Calculated properties

CuN3 (cuprous azide) (space group I4_1/amd); DFT-r2SCAN; enthalpy of formation 0.6 eV per atom; vs lab value: formation enthalpy 281 kJ/mol
PtOsO4 (space group Cmmm); DFT-PBEsol; density 11.55 g/cm3; electronic density of states at the Fermi level N(EF) 0.49 per eV per atom
SrAl4O7 (strontium dialuminate) (space group C2/c); DFT-r2SCAN (remark: or more); maximum eigenvalue of the hole effective-mass tensor 50 mₑ
Li3NiSi (space group R3m); DFT-PBEsol; enthalpy of formation -0.3 eV per atom
yavapaiite-type BaSn(PO4)2; r²SCAN, of the electrons alone, at long wavelengths; birefringence 0.039; refraction index 1.677
Sr3Cu2Sc2O5S2 (space group I4/mmm); DFT-r2SCAN; V/N 15 Å^3/atom; vs lab value: volume 15.42 Å³/atom (diffraction)
YRuP (space group P4/nmm); DFT-PBEsol; density 6.97 g/cm3; electronic density of states at the Fermi level N(EF) 0.58 per eV per atom
MoGeAs (space group C2/m); r²SCAN+rVV10; enthalpy of formation -0.2 eV per atom